DFT results

compound  symmetry  case  method  result  measured
RuAl2  #139  Be incorporated on the Al sublattice, 1 out of 18  r²SCAN  lattice constant a 3.108 Å; c-axis length 8.410 Å; mean distance between the dopant and its 14 nearest neighbours 2.762 Å; change in average atomic volume -1.320 %  -
SrY3Zn4  #123  Ba incorporated on the Sr sublattice, 1 out of 4  r²SCAN  lattice constant a 5.164 Å; c-axis length 7.256 Å; mean distance between the dopant and its 14 nearest neighbours 3.456 Å; change in average atomic volume 0.959 %  -
KHSe3  #2  -  PBEsol  lattice constant a 6.325 Å; unit-cell parameter b 6.420 Å; c-axis length 6.476 Å; volumetric mass density 3.611 g/cm³; average distance from each atom to its closest neighbor 2.227 Å; min. internuclear distance 1.502 Å  -
TlMnAlF6  #149  Cl incorporated on the F sublattice, 1 out of 18  HSE06  lattice constant a 5.424 Å; c-axis length 6.151 Å; average distance from the dopant site to its nearest neighbor 2.480 Å; change in average atomic volume 3.253 %  -
Mg2Cd3Zn3S8  Pm  -  r²SCAN  lattice constant a 6.483 Å; unit-cell parameter b 3.973 Å; c-axis length 13.94 Å  -
TlGaO2  #46  -  HSE06  lattice constant a 5.809 Å; unit-cell parameter b 8.083 Å; c-axis length 5.421 Å; volumetric mass density 7.986 g/cm³; average distance from each atom to its closest neighbor 2.041 Å; min. internuclear distance 1.840 Å  -
C2A  #46  Zr incorporated on the Al sublattice (4-fold site), 1 out of 8  PBEsol  lattice constant a 14.84 Å; unit-cell parameter b 5.349 Å; c-axis length 5.241 Å; mean distance between the dopant and its 4 nearest neighbours 1.995 Å; change in average atomic volume 2.887 %  -
famatinite-type Cu3SbSe4  -  Ta incorporated on the Cu sublattice (site 2 of 2), 1 out of 12  r²SCAN  lattice constant a 5.708 Å; c-axis length 11.52 Å; mean distance between the dopant and its 4 nearest neighbours 2.422 Å; change in average atomic volume 3.565 %  -
Cu3Sn  #194  Au incorporated on the Sn sublattice, 1 out of 6  r²SCAN  lattice constant a 5.461 Å; c-axis length 4.293 Å; mean distance between the dopant and its 12 nearest neighbours 2.699 Å; change in average atomic volume -1.291 %  -
Ti2Ru3Ni2Al3  #99  -  r²SCAN  lattice constant a 3.027 Å; c-axis length 14.49 Å  -
Cd4HgS2Se3  #1  -  r²SCAN  lattice constant a 4.273 Å; unit-cell parameter b 6.034 Å; c-axis length 11.30 Å  -
InGa2AlAs4  #121  -  r²SCAN  lattice constant a 5.775 Å; c-axis length 11.56 Å  -
MgNi2Cu3  #191  -  r²SCAN  lattice constant a 4.734 Å; c-axis length 4.023 Å  -
TiRhAs  #62  -  r²SCAN  lattice constant a 6.363 Å; unit-cell parameter b 3.812 Å; c-axis length 7.391 Å  a = 6.334, b = 3.816, c = 7.388 Å (diffraction, on the paper's own axes)
La2Ir4InAs3  P-4m2  -  r²SCAN  lattice constant a 4.190 Å; c-axis length 10.99 Å  -
YbCuPbSe3  #63  -  r²SCAN  lattice constant a 4.004 Å; unit-cell parameter b 13.64 Å; c-axis length 10.63 Å  -
Zr5S2Se8  #2  As incorporated on the S sublattice, 1 out of 4  r2SCAN+D3(BJ)  lattice constant a 3.774 Å; unit-cell parameter b 7.133 Å; c-axis length 14.39 Å; mean distance between the dopant and its 3 nearest neighbours 2.659 Å; change in average atomic volume -0.945 %  -
GeSi2  #164  P incorporated on the Ge sublattice (next to 4 Ge), 1 out of 16  r²SCAN  lattice constant a 3.878 Å; c-axis length 19.26 Å; mean distance between the dopant and its 4 nearest neighbours 2.412 Å; change in average atomic volume -0.290 %  -
SrAg6Sn2  #123  -  r²SCAN  lattice constant a 4.662 Å; c-axis length 9.142 Å  -
Mn2FeB2  #127  -  PBEsol  lattice constant a 5.368 Å; c-axis length 2.931 Å; volumetric mass density 7.365 g/cm³; average distance from each atom to its closest neighbor 2.019 Å; mean Mn–neighbor distance (6 nearest neighbors) 2.160 Å  -
HfTa3C2As2  #156  Pb incorporated on the As sublattice (next to 3 Hf and 3 Ta), 1 out of 8  r²SCAN  lattice constant a 3.347 Å; c-axis length 12.18 Å; mean distance between the dopant and its 6 nearest neighbours 2.826 Å; change in average atomic volume 1.770 %  -
Co2CuAl4  I4/mmm  -  r²SCAN  lattice constant a 2.764 Å; c-axis length 24.28 Å; volumetric mass density 5.181 g/cm³; average distance from each atom to its closest neighbor 2.510 Å; min. internuclear distance 2.398 Å  -
wolframite-type GaTaO4  P2/c  Hg substituting for Ga, 1 in 4  r²SCAN  lattice constant a 4.646 Å; unit-cell parameter b 5.709 Å; c-axis length 5.040 Å; mean distance between the dopant and its 6 nearest neighbours 2.208 Å; change in average atomic volume 5.087 %  -
NiCu3  #166  -  r²SCAN  lattice constant a 5.011 Å; c-axis length 6.141 Å; volumetric mass density 9.300 g/cm³; average distance from each atom to its closest neighbor 2.506 Å; mean Ni–neighbor distance (12 nearest neighbors) 2.506 Å  -